Calculated properties

According to DFT-PBEsol, trigonal CSi7 [P3m1] has a volume of 18 Å³/atom.
At the WC level, vacancy-ordered double perovskite potassium hexachlorotitanate shows a volume of 26 Å³/atom. Measurements on it find a volume of 26.08 Å³/atom (diffraction).
At the DFT-PBEsol level, monoclinic LaZrC4 [C2/m] shows a density of 5.783 g/cm³, a mean distance to the nearest neighbour of 1.692 Å, a lattice constant a of 7.516 Å, a lattice constant b of 3.552 Å, a lattice constant c of 6.829 Å and a β of the conventional cell of 118.8 °.
At the DFT-PBE level, hexagonal La2Ir2I [P6_3/mmc] shows a density of 8.940 g/cm³, a mean distance to the nearest neighbour of 2.983 Å, a lattice constant a of 4.368 Å, a lattice constant c of 17.74 Å and a mean distance from the Ir site to its 3 nearest neighbours of 2.522 Å.
At the PET-OMAD-S (machine-learned potential) level, low-temperature lithium arsenate (+2.4% axial strain in the [001] direction) shows a volume of 11 Å³/atom.
At the DFT-PBEsol level, a 2D slab of antimony telluride shows a lowest optical phonon at the zone centre (negative if imaginary) of 47.99 cm⁻¹.
According to DFT-PBEsol, 4H-silicon carbide (ε_biax = -0.8% in the (11-20) plane) has a hole mass (harmonic mean over directions) of 0.633 m_e, an energy relative to the unstrained cell of 2.667 meV/atom and a mean in-plane stress, positive in tension of -4.468 GPa. In the lab, unstrained SiC (4H, P63mc) shows a hole mass of 1 m_e (density-of-states).
At the DFT-r2SCAN level, alpha-lead fluoride shows a volume of 16 Å³/atom. When it is measured, the volume is 16.01 Å³/atom (diffraction).
At the DFT-PBE level, a 2D slab of HfTiSSe3 shows a calculated band gap of 0.0 eV.
According to GW (G0W0@PBE), LaBi2O4Cl [P4/mmm] has a calculated band gap of 1.9 eV. Experimentally, LaBi2O4Cl (P21/c) has a band gap of 2.79 eV (powder, optical absorption edge).
At the HSE06@PBE level, tetragonal ordered Sn0.25Si0.75 [P-4m2] (+1.5% axial strain in the [110] direction) shows a calculated smallest direct gap of 0.959 eV.
According to DFT-r2SCAN, a sheet of MnCl3 has a largest spin moment on one atom of 4.460 μB.
According to DFT-r2SCAN, monoclinic TaNb3As2P2 [Cm] (ε_biax = -2% in the (001) plane) has a longest distance from Ta to its first shell of neighbours of 2.593 Å and a strain normal to the (001) plane of 1.754 %.
According to CHGNet 0.3.0 (machine-learned potential), tetragonal ScTaPd6 [P4/mmm] (+4.5% axial strain in the [001] direction) has an energy relative to the unstrained cell of 5.208 meV/atom and a uniaxial stress, positive in tension of 2.407 GPa.
At the DFT-PBE level, ScAlN2 [Cm] (on the lattice of GaAlN2) (remark: doubtful) shows a mean electron mass of 1.59 m_e.
At the DFT-PBE level, monoclinic PtNiGeSi [Pm] (ε_biax = -1% in the (010) plane) shows a density of states within about 0.2 eV of the Fermi level of 0.354 states/eV per atom, an energy relative to the unstrained cell of 1.625 meV/atom and a mean in-plane stress, positive in tension of -1.791 GPa.
According to WC, YScO3 [R-3c] has a calculated smallest direct gap of 3.706 eV.
According to B3LYP, rhombohedral lead metaantimonate [R-3m] (external pressure of 4.5 GPa) has a calculated band gap of 3.9 eV. Measurements on PbSb2O6 (P-31m) find an optical gap of 3.54 eV (taking the edge as indirect, at an unstated temperature, by diffuse reflectance, on a powder).
At the MACE-MPA-0 (machine-learned potential) level, SrPbZrTiO6 [P4mm] (+3% uniaxial strain along [001]) shows a volume of 14 Å³/atom.
According to PET-OMat-S (machine-learned potential), alpha-zirconium (ε_biax = +1.5% in the (10-10) plane) has a lowest optical phonon at the zone centre (negative if imaginary) of 55.76 cm⁻¹.
At the DFT-PBE level, monoclinic ZrWFe2Si2 [Pm] shows a net moment of 0.1 μB/atom.
According to DFT-PBEsol, Ga3PSb2 [Imm2] has a bulk modulus of 60 GPa.
According to r²SCAN+D3(BJ), monoclinic InPS2Te2 [C2] has a mean electron mass of 0.40 m_e.
At the DFT-PBEsol level, monoclinic Ga2NP [Cm] (-1% axial strain in the [100] direction) shows a lattice constant a of 18.01 Å, a lattice constant b of 3.512 Å, a lattice constant c of 5.780 Å, a density of 5.027 g/cm³, a mean distance to the nearest neighbour of 2.055 Å and a shortest distance from P to its first shell of neighbours of 2.269 Å.